Simulation summary

Calculations on KZn4P3 (space group P4/mmm) with r2SCAN+rVV10 yield an average volume per atom of 20 Å³/atom. As measured, KZn4P3 (R-3m) has a volume of 20.19 Å³/atom (200 K, diffraction). With GGA-PBE, we obtain for La2CI2 (space group P-3m1) an average volume per atom of 35 Å³/atom. Calculations on Ca3MgNi6B2 (space group R-3m) with r²SCAN yield an average volume per atom of 14 Å³/atom. With r2SCAN+U, we obtain for CoAu2CrO4 (space group P-3m1) an average volume per atom of 11 Å³/atom. With r2SCANh, we obtain for BaZn2Ga2N4 (space group Cm) an average volume per atom of 13 Å³/atom. With GGA-PBE, we obtain for CsGaSi2S6 (space group P1) an average volume per atom of 26 Å³/atom. Calculations on CeSiO4 (space group I41/amd) with r²SCAN yield an average volume per atom of 13 Å³/atom. When it is measured, the volume is 12.49 Å³/atom (diffraction). Calculations on BaBe3O4 (space group P-62c) with r²SCAN yield an average volume per atom of 11 Å³/atom. Calculations on GdScS3 (space group Pnma) with r²SCAN yield an average volume per atom of 22 Å³/atom. Measurements on GdScS3 (Pnma) find a volume of 21.24 Å³/atom (diffraction). With r2SCAN+D4, we obtain for PH3S (space group P-1) an average volume per atom of 15 Å³/atom. Calculations on Co2UO6 (space group P-31m) with r2SCAN+U yield an average volume per atom of 10 Å³/atom. Calculations on FeCoPt2 (space group Pmmn) with r2SCAN+rVV10 yield an average volume per atom of 13 Å³/atom. With GGA-PBE, we obtain for NbMoB4 (space group P6/mmm) an average volume per atom of 9 Å³/atom. With r2SCAN+U+rVV10, we obtain for FeNBr2 (space group C2) an average volume per atom of 24 Å³/atom. Calculations on Mn2FeSi (space group I-4m2) with r²SCAN yield an average volume per atom of 12 Å³/atom. Calculations on CsNiTe3 (space group P63/mmc) with r2SCAN+rVV10 yield an average volume per atom of 34 Å³/atom. With r2SCAN+rVV10, we obtain for Li4I3Br (space group I-42m) an average volume per atom of 30 Å³/atom. Calculations on SrY2O4 (space group Fd-3m) with r2SCAN+U yield an average volume per atom of 17 Å³/atom. In experiments on SrY2O4 (Pnma), the volume is 14.58 Å³/atom (diffraction). Calculations on ZrNb3 (space group Cmme) with r²SCAN yield an average volume per atom of 19 Å³/atom. Calculations on LiCdAlP2 (space group P-4m2) with r2SCAN+rVV10 yield an average volume per atom of 19 Å³/atom. Calculations on Na2MgBeF6 (space group Fm-3m) with GGA-PBE yield an average volume per atom of 11 Å³/atom. With r2SCAN+U, we obtain for K2CoO3 (space group C2/m) an average volume per atom of 18 Å³/atom. Calculations on LiVF3 (space group R-3c) with GGA-PBE yield an average volume per atom of 12 Å³/atom. Calculations on MgTi4Pd3 (space group P4/mmm) with r²SCAN yield an average volume per atom of 16 Å³/atom. With r²SCAN, we obtain for BaY2ThO6 (space group P-3m1) an average volume per atom of 15 Å³/atom. Calculations on LaMo4N5 (space group P4/mmm) (no spin) with r²SCAN yield an average volume per atom of 12 Å³/atom. Calculations on CsMnVF6 (space group Imma) with r2SCAN+U yield an average volume per atom of 17 Å³/atom. Calculations on ζ-Ta4C3 (space group R-3m) with GGA-PBE yield an average volume per atom of 12 Å³/atom. Calculations on Ca4LaSbAs2 (space group I4/mcm) with GGA-PBE yield an average volume per atom of 29 Å³/atom. With GGA-PBE, we obtain for ScPt (space group Cmcm) an average volume per atom of 19 Å³/atom. When ScPt (Pm-3m) is measured, the volume is 17.45 Å³/atom (diffraction). With r2SCAN+U, we obtain for Na4Fe3O7 (space group C2) an average volume per atom of 15 Å³/atom. Calculations on Bi5Al3Br12 (space group R32) with r2SCAN+D4 yield an average volume per atom of 38 Å³/atom.